First-principles data

D022 VAl₃ (No. 139), uniaxially strained by +4.5% along [110]; PET-OMAD-S (machine-learned potential); volume: 15 Å³/atom
Sc₂AlN₃ (scandium aluminum nitride) (No. 139); DFT-PBEsol; volume: 10 Å³/atom
AlB₂N₂P (No. 156), biaxial ε∥ = -0.75%, (0001) plane; DFT-PBEsol; volume: 9 Å³/atom
intermetallic LaZn (No. 166); DFT-PBEsol; volume: 25 Å³/atom; vs measured: LaZn (Pm-3m): volume = 26.37 Å³/atom (diffraction)
villiaumite (NaF), uniaxially strained by -2% along [110]; DFT-PBEsol; volume: 12 Å³/atom; vs measured: unstrained NaF (Fm-3m): volume = 12.49 Å³/atom (341 K, diffraction)
Ba2AlTaO6 (Fm-3m); DFT-PBEsol; volume: 13 Å³/atom
CsCl-type LuAu, biaxial ε∥ = -1.5%, (001) plane; PBE+D3(BJ); volume: 21 Å³/atom; vs measured: unstrained LuAu (Pm-3m): volume = 21.35 Å³/atom (diffraction)
rock-salt ScN, external pressure of 2 GPa; DFT (r2SCAN); volume: 11 Å³/atom; vs measured: ScN (Fm-3m) at ambient pressure: volume = 10.94 Å³/atom (diffraction)
rock-salt PbSe (No. 225), uniaxially strained by -2% along [001]; DFT (LDA); volume: 27 Å³/atom; vs measured: unstrained PbSe (Fm-3m): volume = 28.67 Å³/atom (298 K, diffraction)
NaNCO (No. 160); DFT-PBE; volume: 15 Å³/atom; vs measured: volume = 13.93 Å³/atom (diffraction)
ScCu2 (I4/mmm); MACE-MPA-0 (machine-learned potential); volume: 15 Å³/atom
rock-salt CaSe (Fm-3m), at 6 GPa; revPBE+D3(BJ); volume: 23 Å³/atom
YB₆ (yttrium boride) (No. 221); DFT-PBEsol; volume: 10 Å³/atom
TiMoN (I41md); DFT (LDA); volume: 12 Å³/atom
Mg8PbSi3 (Pm-3m); DFT-PBEsol; volume: 22 Å³/atom
WGe₂Ru (No. 225); DFT-PBE; volume: 15 Å³/atom
smithsonite (ZnCO₃); MACE-MPA-0 (machine-learned potential); volume: 10 Å³/atom; vs measured: volume = 9.39 Å³/atom (diffraction)
B3 BeSe; DFT-PBEsol; volume: 17 Å³/atom
B2 MgPd; DFT (r2SCAN); volume: 16 Å³/atom; vs measured: volume = 15.19 Å³/atom (diffraction)
hexagonal NiSe (No. 194); SevenNet-l3i5 (machine-learned potential); volume: 15 Å³/atom; vs measured: volume = 15.55 Å³/atom (diffraction)
hcp Hf (No. 194); DFT (r2SCAN); volume: 22 Å³/atom; vs measured: volume = 22.35 Å³/atom (diffraction)
K2Te (Fm-3m), +1% uniaxial strain along [001]; PET-OMat-S+D3(BJ) (machine-learned potential); volume: 44 Å³/atom; vs measured: unstrained K2Te (Fm-3m): volume = 45.15 Å³/atom (diffraction)
hexagonal WC (P-6m2), +2% biaxial strain in the (0001) plane; DFT (r2SCAN); volume: 11 Å³/atom; vs measured: unstrained WC (P-6m2): volume = 10.38 Å³/atom (300 K, diffraction)
β1-Cu3Al (Fm-3m); AM05; volume: 12 Å³/atom